- URh2Ge2 (I4/mmm), +2.4% uniaxial strain along [100]: DFT-HSE06 calculated energy gap 0.0 eV; vs experiment: unstrained URh2Ge2 (phase not stated): band gap = 0 eV (a metal, no gap)
- Ni4Si4Y3 (Immm): DFT-HSE06 volume per atom 16 Å^3/atom
- AuCl3 (P21/c), +2.25% equibiaxial strain in (001): HSE06+D3(BJ) threshold energy for strong absorption (10 per micrometer) 2.829 eV, reflectance at 589 nm 16.18 %, refractive index at 589 nm 2.346, Im(ñ) at 589 nm 0.000, refractive index at 193 nm 0.923, Im(ñ) at 193 nm 0.186
- AsNO (Cc): DD-r²SCANH calculated energy gap 5.3 eV
- Cu2Ta (Immm): DFT-PBEsol average band velocity magnitude at E_F 5.165 10⁵ m/s
- Bi2OSr4 (I4mm): DFT-r2SCAN K_0 38 GPa
- Ag2Si3 (P63/mmc): DFT-PBEsol formation energy 0.3 eV atom⁻¹
- Mn2CrSiS6 (R3), on the lattice of Mn2CrGeS6: DFT-r2SCAN N(E) within ~0.2 eV of E_F 0.289 states/eV per atom, spin polarisation near the Fermi level 97.88 %, highest spin magnetic moment among all atomic sites 4.231 Bohr magnetons
- B1 HfN, +1.2% uniaxial deformation along [111]: DFT-PBEsol N(E) within ~0.2 eV of E_F 0.304 states/eV per atom, average band velocity magnitude at E_F 10.78 10⁵ m/s, energy relative to the unstrained structure 1.525 meV atom⁻¹, σ (uniaxial, tension positive) 3.849 GPa
- C4Nb6TaW (P3m1): DFT-r2SCAN volume per atom 14 Å^3/atom
- C6H6BIO2 (P-1), pressure: 1.5 GPa: DFT-r2SCAN average electron effective mass 1.87 m_e
- In3Al2BP6 (P3m1): DFT-HSE06 calculated energy gap 0.6 eV
- Al2GaN4Sc (P1): DFT-r2SCAN average electron effective mass 0.31 m_e
- GeMn (Pm-3m): DFT (LDA) net spin moment 0.4 μB/atom; vs experiment: GeMn (cubic B20 (FeSi type), P213): saturation moment per atom = 1 μB (ceramic, high-field magnetisation)
- Ge2STe (R3m), +1.5% biaxial strain in the (0001) plane: MACE-MPA-0 (machine-learned potential) energy relative to the unstrained structure 1.822 meV atom⁻¹, average of the two in-plane principal stresses (tension taken as positive) 0.754 GPa
- As4Ga7N3 (R3m), pressure: 4 GPa: DFT-r2SCAN N(E) within ~0.4 eV of E_F 0.054 states/eV per atom